Computed values

Fe5B2 (C2/c) was studied in r2SCAN+rVV10, where its density equals 7.37 g/cm³, its energy above competing phases equals 67 meV/atom, its cohesive energy equals 5.47 eV/atom and its states at Fermi level equals 0.47 per eV per atom.

Mg2Te3O8 (C2/c, #15) was studied in AMSET without the carriers' screening of phonons (r2SCAN's bands fitted to HSE06's, with spin-orbit coupling), where its share of polar phonons in the pure crystal's scattering of electrons at 900 K equals 97 %, its ratio of the best axis's peak power factor with electrons at 900 K by AMSET to the worst axis's at that doping equals 5.3, its peak power factor with electrons at 900 K by AMSET along the best axis equals 4.3 μW/(cm K²), its conductivity with 10¹⁹ electrons per cm³ at 900 K by AMSET equals 1 S/cm and its mobility with 10¹⁹ electrons per cm³ at 900 K by AMSET equals 1 cm²/(V s).

the HfTa2C3(103) surface (Immm, #71) was studied in DFT (r2SCAN), where its surface energy equals 1.78 J/m2.

Mg6SeS5 (C2/m) was studied in hybrid DFT (HSE06), where its lattice thermal conductivity in its best direction at 300 K by the Boltzmann equation in HSE06 equals 6.33 W/(m K).

Within a photodiode's simulation (drift-diffusion, with HSE06's gap and AMSET on r2SCAN's bands), Ag2ZnSiTe4 (I-4, #82) is found to have a photodiode bandwidth of 60.85 GHz, a bandwidth-efficiency product of 55.90 GHz, a saturation current density of 13593.3 A/cm² and a quantum efficiency at 630 nm of 92 %.

tetragonal double perovskite barium holmium tantalate was studied in DFT (r2SCAN), where its density equals 7.93 g/cm³ and its energy above competing phases equals -90 meV/atom.

the AgGaSeS(221) surface (Cc, #9) was studied in r2SCAN+rVV10, where its surface energy equals 0.57 J/m2.

As measured, Sn6SiO8 (P63mc) has a volume of 18.77 Å³/atom (diffraction). Within DFT (r2SCAN), Sn6SiO8 (P63mc, #186) is found to have a volume of 18.3 Å³/atom.

Within DFT (r2SCAN), the MgGa2Te4(211) surface (I-4, #82) is found to have a surface energy of 0.40 J/m2.

Within HSE06+D3, COS (R3m) is found to have a calculated least direct gap of 6.24 eV, a density of 1.54 g/cm³ and an energy above competing phases of 197 meV/atom.

Within PBE0, Li2ZrTeO6 (R3, #146) (remark: without LO-TO splitting) is found to have a highest zone-center phonon frequency of 835 cm-1.

CsFeSiO4 (Pna21, #33) was studied in DFT (r2SCAN), where its volume equals 17.3 Å³/atom.